First-principles data

Q: What does r2SCAN meta-GGA give for WP2 (space group Cmc21) (+6.75% shear strain between [001] and [100])?
A: The theoretical band gap is 0.00 eV.
Experimentally, unstrained WP2 (Cmc21) has a band gap of 0 eV (a metal, no gap).

Q: What does HSE06 hybrid DFT give for SnAuCu2 (space group #160) (at 2.5 GPa)?
A: The theoretical band gap is 0.00 eV.

Task: estimate the r2SCAN meta-GGA result for iron disulphide (space group #58) (on the lattice of FeSe2).
Answer: theoretical band gap 0.98 eV

Task: estimate the r2SCAN meta-GGA result for B5P3As2 (space group #5).
Answer: theoretical band gap 1.39 eV